First-principles data

rSCAN predicts that LiRuSbZr in F-43m has a theoretical direct band gap of 2.054 eV.
PET-OMAD-S (machine-learned potential) gives VPt in P4/mmm a Voigt–Reuss–Hill shear modulus of 155.5 GPa, a Young's modulus (Voigt–Reuss–Hill average) of 387.5 GPa, a ΔE (vs. Pmma phase) of 0.000 meV/atom, a VRH Poisson's ratio of 0.246, a polycrystalline longitudinal sound velocity of 5.575 km/s and a transverse sound velocity vt of the polycrystalline aggregate of 3.235 km/s.
r2SCAN+D3(BJ)-ATM predicts that BeZn4Te5 in R3m has a volume of 27.0 Å³ per atom.
GW (G₀W₀@r2SCAN) gives As2GaIn4P3 in Imm2 a theoretical energy band gap of 0.97 eV.
DFT (PBEsol) predicts that Mg2CdP2 in P3m1 (remark: doubtful) has a mean high-frequency relative permittivity of 11.79, an orientation-averaged phonon thermal conductivity at 300 K of 1.677 W m-1 K-1, a lattice thermal conductivity κ⊥ (normal to c) at 300 K of 1.620 W m-1 K-1, an average lattice thermal conductivity of the isotopically pure crystal at 300 K of 1.686 W m-1 K-1 and a mean long-wavelength refractive index of 3.433.
WC gives indium antimonide-I (under biaxial strain of +2% in the (001) plane) a volume of 34.8 Å³ per atom. As measured, unstrained InSb (F-43m) has a volume of 33.98 Å³/atom (diffraction).
hybrid DFT (HSE06) gives BeSeTeZn in R3m a heat of formation of -0.62 eV/atom.
optPBE-vdW gives Zr2S in P63/mmc a volume of 20.6 Å³ per atom.